compound	space group	system	functional	remark	result	measured
rhombohedral Mg2Mn3AlSe8	No. 166	under biaxial strain of +2% in the (11-20) plane	PBE	-	density of states N(E) averaged over approximately E_F ± 0.4 eV 0.331 states/eV per atom; degree of spin polarisation around E_F 85.74 %; largest local magnetic moment (spin contribution) 3.821 μ_B	-
trigonal ZrSi5C4Ge2	No. 156	-	PBEsol	-	density of states N(E) averaged over approximately E_F ± 0.4 eV 0.269 states/eV per atom	-
rhombohedral Mn3Co3S8	No. 166	-	BLYP	-	density of states N(E) averaged over approximately E_F ± 0.4 eV 0.620 states/eV per atom; degree of spin polarisation around E_F 13.40 %; largest local magnetic moment (spin contribution) 2.749 μ_B	-
cubic Ti4Co7Ge6	No. 229	[111] axis strained uniaxially by +2%	RPBE	doubtful	density of states N(E) averaged over approximately E_F ± 0.4 eV 0.711 states/eV per atom	-
In3Al3N5P	P3m1	+2.4% biaxial strain in the (0001) plane, other dimensions held	r²SCAN	-	density of states N(E) averaged over approximately E_F ± 0.4 eV 0.073 states/eV per atom; average in-plane stress (tensile positive) 6.627 GPa	-
tetragonal MoZr2SiO8	No. 111	pressure: 7.5 GPa	PBEsol	-	density of states N(E) averaged over approximately E_F ± 0.4 eV 0.252 states/eV per atom	-
trigonal Sn4WS2Se8	No. 156	-	rev-vdW-DF2	-	density of states N(E) averaged over approximately E_F ± 0.4 eV 0.253 states/eV per atom	-
rhombohedral FeCoSi4	No. 166	-	revPBE	-	density of states N(E) averaged over approximately E_F ± 0.4 eV 0.575 states/eV per atom	-
CuO	-	two-dimensional (2D) nanosheet	WC	-	density of states N(E) averaged over approximately E_F ± 0.4 eV 0.450 states/eV per atom	-
orthorhombic FePtPdNi	No. 25	-	revPBE	-	density of states N(E) averaged over approximately E_F ± 0.4 eV 0.908 states/eV per atom; degree of spin polarisation around E_F -53.61 %; largest local magnetic moment (spin contribution) 3.234 μ_B	-
tetragonal VMoO5	No. 85	under biaxial strain of +1.2% in the (001) plane	rev-vdW-DF2	-	density of states N(E) averaged over approximately E_F ± 0.4 eV 0.241 states/eV per atom; degree of spin polarisation around E_F 24.86 %; largest local magnetic moment (spin contribution) 0.589 μ_B; energy relative to the unstrained structure 0.680 meV/atom; average in-plane stress (tensile positive) 1.026 GPa	unstrained VMoO5 (P4/n): ordered moment 0.41 μB (for V, 2 K, neutron powder diffraction)
L10 NiPt	No. 123	nonmagnetic calculation	PBE	-	density of states N(E) averaged over approximately E_F ± 0.4 eV 1.791 states/eV per atom; energy with respect to the ferromagnetically initialized state 43.93 meV per Ni atom	-
orthorhombic TiMoP	No. 31	under biaxial strain of -1.2% in the (001) plane	PBEsol	-	density of states N(E) averaged over approximately E_F ± 0.4 eV 0.573 states/eV per atom; energy relative to the unstrained structure 5.340 meV/atom; average in-plane stress (tensile positive) -4.932 GPa	-
Ti2Hf3Nb2C7	Imm2	at 20 GPa	rSCAN	-	density of states N(E) averaged over approximately E_F ± 0.4 eV 0.215 states/eV per atom	-
hexagonal Nb4C3Hf	No. 194	under biaxial strain of -3% in the (0001) plane	RPBE	-	density of states N(E) averaged over approximately E_F ± 0.4 eV 0.510 states/eV per atom	-
orthorhombic Fe3PtPd4Ni4	No. 25	-	PBE	-	density of states N(E) averaged over approximately E_F ± 0.4 eV 0.951 states/eV per atom; degree of spin polarisation around E_F -58.37 %; largest local magnetic moment (spin contribution) 3.201 μ_B	-
orthorhombic MgBi2O5	No. 63	-	PW91	-	density of states N(E) averaged over approximately E_F ± 0.4 eV 0.306 states/eV per atom	-
RhCo	P-3m1	+1% uniaxial strain along [11-20], other dimensions held	PBE	-	density of states N(E) averaged over approximately E_F ± 0.4 eV 1.260 states/eV per atom; largest local magnetic moment (spin contribution) 1.827 μ_B; energy relative to the unstrained structure 1.454 meV/atom; longitudinal stress in uniaxial tension (+) or compression (−) 3.737 GPa	-
TaNbW2Se8	Pmm2	-2.4% biaxial strain in the (010) plane	PBE+D3(BJ)	-	density of states N(E) averaged over approximately E_F ± 0.4 eV 0.403 states/eV per atom; energy relative to the unstrained structure 17.16 meV/atom; average in-plane stress (tensile positive) -5.609 GPa	-
hexagonal W2TaReS8	No. 187	-	PBE+D3(BJ)	-	density of states N(E) averaged over approximately E_F ± 0.4 eV 0.368 states/eV per atom; degree of spin polarisation around E_F 11.95 %	-
ZrCo6Ge3Si3	P-6m2	-0.8% uniaxial strain along [1-100]	r²SCAN	-	density of states N(E) averaged over approximately E_F ± 0.4 eV 0.564 states/eV per atom; energy relative to the unstrained structure 0.778 meV/atom; longitudinal stress in uniaxial tension (+) or compression (−) -2.472 GPa	-
tetragonal ReMoO6	No. 129	-	r²SCAN	-	density of states N(E) averaged over approximately E_F ± 0.4 eV 0.173 states/eV per atom	-
magnetite (Fe3O4)	No. 227	-	r²SCAN	-	density of states N(E) averaged over approximately E_F ± 0.4 eV 0.431 states/eV per atom; degree of spin polarisation around E_F -78.70 %; largest local magnetic moment (spin contribution) 3.792 μ_B	ordered moment 3.82 μB (for Fe, A site, polarized neutron diffraction)
thiospinel CoNi2S4	No. 227	under biaxial strain of -1% in the (100) plane	PBE	-	density of states N(E) averaged over approximately E_F ± 0.4 eV 0.546 states/eV per atom; energy relative to the unstrained structure 1.877 meV/atom; average in-plane stress (tensile positive) -1.967 GPa	-
monoclinic VCo2NiSi2	No. 11	[001] axis strained uniaxially by +0.5%	LAK	-	density of states N(E) averaged over approximately E_F ± 0.4 eV 0.749 states/eV per atom	-
tetragonal Ta2NbCo9	No. 123	pressure: 15 GPa	r²SCAN	-	density of states N(E) averaged over approximately E_F ± 0.4 eV 0.896 states/eV per atom	-
SrEu	Cmmm	+3% shear strain between [010] and [001]	PBEsol	-	density of states N(E) averaged over approximately E_F ± 0.4 eV 2.195 states/eV per atom; largest local magnetic moment (spin contribution) 7.115 μ_B; energy relative to the unstrained structure 0.240 meV/atom; shear component of the stress tensor 0.061 GPa	-
trigonal W2NbCrN4	No. 156	under biaxial strain of +2% in the (0001) plane	r²SCAN	-	density of states N(E) averaged over approximately E_F ± 0.4 eV 0.501 states/eV per atom; energy relative to the unstrained structure 17.48 meV/atom; average in-plane stress (tensile positive) 13.57 GPa	-
monoclinic CdCo3O4	No. 8	-	PBEsol	not the ground state	density of states N(E) averaged over approximately E_F ± 0.4 eV 0.695 states/eV per atom; degree of spin polarisation around E_F -73.27 %; largest local magnetic moment (spin contribution) 2.535 μ_B	-
monoclinic HfZr2N3	No. 12	sheared by +2.25% between the [100] and [010] axes	optB88-vdW	-	density of states N(E) averaged over approximately E_F ± 0.4 eV 0.312 states/eV per atom	-
rhombohedral MgMn4S6	No. 148	-	r²SCAN	-	density of states N(E) averaged over approximately E_F ± 0.4 eV 0.490 states/eV per atom; degree of spin polarisation around E_F -35.71 %; largest local magnetic moment (spin contribution) 4.279 μ_B	-
orthorhombic NbTi3O8	No. 21	sheared by +3% between the [100] and [010] axes	PBE	doubtful	density of states N(E) averaged over approximately E_F ± 0.4 eV 0.348 states/eV per atom; degree of spin polarisation around E_F 26.90 %	-